Q: What does PBE give for BaGe(BO3)2 (#148)?
A: The atomic volume is 12.1 Å3/atom.

Q: What does HSE06 give for LuCuZn3Te5 (P3m1)?
A: The calculated minimum direct energy gap is 1.94 eV.

Q: What does r2SCAN give for Ba2ReTcO6 (#123)?
A: The density ρ is 8.27 g/cm3 and the cohesion energy is 5.86 eV per atom.

Q: What does r2SCAN give for LiRhGe (#62)?
A: The atomic volume is 15.6 Å3/atom.

Task: estimate the r²SCAN+rVV10 result for MoS2 (#166).
Answer: atomic volume 19.0 Å3/atom
As measured, MoS2 (R3m) has a volume of 17.61 Å³/atom (diffraction).

Task: estimate the r²SCAN+rVV10 result for K4MnO3I2 (#12).
Answer: enthalpy of formation -1.84 eV per atom

Q: What does r2SCAN give for LaCoNi4H6 (#156)?
A: The density ρ is 6.94 g/cm3, the energy relative to competing phases is 125 meV per atom, the cohesion energy is 3.67 eV per atom and the density of states at the Fermi level is 0.03 per eV per atom.

Task: estimate the r2SCAN result for ScCo2Al (#225).
Answer: atomic volume 13.1 Å3/atom

Task: estimate the r²SCAN+rVV10 result for Sc2InCl2F5 (P4/mmm).
Answer: atomic volume 20.0 Å3/atom

Q: What does PBE give for LaPtP (I41md)?
A: The enthalpy of formation is -1.40 eV per atom.

Task: estimate the r²SCAN+D4 result for MoO2(OH)2 (#42).
Answer: atomic volume 10.6 Å3/atom

Task: estimate the HSE06 result for kesterite-type Cu2ZnSiS4.
Answer: magnetic moment per atom 0.00 μB/atom

Task: estimate the r²SCAN+U result for LiNiO2 (I41/amd) (remark: the crystal is unstable).
Answer: ΔE for O2 release 1.64 eV per molecule

Q: What does r²SCAN+U+rVV10 give for Co2O(SO4) (#141)?
A: The maximum local magnetic moment is 2.58 μ_B, the volume magnetization μ0M is 0.00 T and the ferromagnetic stabilization energy relative to the lowest competing magnetic order is -21 meV per magnetic atom.

Task: estimate the r²SCAN+rVV10 result for LiHoO2 (P21/c).
Answer: compression modulus 118 GPa

Q: What does r2SCAN give for Ta3Ni7Ga2 (#164) (no spin)?
A: The atomic volume is 12.7 Å3/atom.